## NaCuSe (P4/nmm), (110) plane strained biaxially by +1.6%
PET-MAD-S 1.6+D3(BJ) (machine-learned potential) results
mean atomic volume: 18.3 Å³ per atom
observed: unstrained NaCuSe (P4/nmm): volume 19.11 Å³/atom (diffraction)